First-principles data

YAl3Ga2N6 (P3m1), -1.2% biaxial strain in the (0001) plane / DFT (PBEsol) (remark: without LO-TO splitting) / highest zone-center phonon frequency 756 cm⁻¹
WSnO4 (P4/mmm) / MACE-MPA-0 (machine-learned potential) (remark: without LO-TO splitting) / highest zone-center phonon frequency 621 cm⁻¹ [experiment: WSnO4 (Pnna): highest zone-centre phonon 778 cm⁻¹ (powder, micro-Raman spectroscopy)]
PbSb2Te4 (I-4m2) / DFT (PBEsol) (remark: without LO-TO splitting) / highest zone-center phonon frequency 111 cm⁻¹
Pb2AlNbO6 (P4/mmm) / DFT-LDA (remark: without LO-TO splitting) / highest zone-center phonon frequency 739 cm⁻¹
rock-salt HfC (Fm-3m) / DFT (PBE) (remark: without LO-TO splitting) / highest zone-center phonon frequency 428 cm⁻¹
YCd (Pm-3m) / optB88-vdW (remark: without LO-TO splitting) / highest zone-center phonon frequency 118 cm⁻¹
TaNbC2 (P4/mmm) / PET-OMat-S (machine-learned potential) (remark: without LO-TO splitting) / highest zone-center phonon frequency 573 cm⁻¹
CrMoN2 (P-3m1) / DFT (PBEsol) (remark: without LO-TO splitting) / highest zone-center phonon frequency 650 cm⁻¹
ordered Mg0.5Cd0.5Te (P-4m2) / DFT (PBEsol) (remark: without LO-TO splitting) / highest zone-center phonon frequency 255 cm⁻¹
zinc blende AlP (F-43m), biaxial ε_∥ = -1%, (110) plane / PET-OMat-S (machine-learned potential) (remark: without LO-TO splitting) / highest zone-center phonon frequency 437 cm⁻¹ [experiment: unstrained AlP (zincblende, F-43m): zone-centre TO phonon 54.5 meV, or 440 cm⁻¹]
Hg3S2Se (P3m1) / PET-MAD-S 1.6+D3(BJ) (machine-learned potential) (remark: without LO-TO splitting) / highest zone-center phonon frequency 278 cm⁻¹
GeAsSe, 2D sheet, +1% in-plane biaxial strain / PET-MAD-S 1.6+D3(BJ) (machine-learned potential) (remark: without LO-TO splitting) / highest zone-center phonon frequency 310 cm⁻¹